Calculated properties

RPA@r2SCAN predicts that orthorhombic NiTi2B2 (Cmmm, No. 65) has a ΔHf of -0.76 eV/atom.

PET-OMAD-S (machine-learned potential) predicts that tetragonal AgAuCa2 (P4/mmm, No. 123) has a ΔHf of -0.52 eV/atom.

DFT (PBEsol) predicts that tetragonal ZnAg2Ti (I4/mmm, No. 139) has a ΔHf of -0.04 eV/atom.

DFT (PBEsol) predicts that rhombohedral SnHg2Pb4Te7 (R3m, No. 160) has a ΔHf of -0.25 eV/atom.

r2SCAN meta-GGA predicts that monoclinic H2MgO2 (Cm, No. 8) has a ΔHf of -1.86 eV/atom. When H2MgO2 (P-3m1) is measured, the formation enthalpy is -924.3 kJ/mol (at 298 K).

HSE06 hybrid DFT gives tetragonal CuPtBaGe2 (I-4m2, No. 119) a ΔHf of -0.55 eV/atom.

HSE06 hybrid DFT gives monoclinic Mo2V4N3 (C2, No. 5) a ΔHf of -0.79 eV/atom.

SCAN gives cubic AuTa (Pm-3m, No. 221) (1 + 1 superlattice) a ΔHf of 0.09 eV/atom.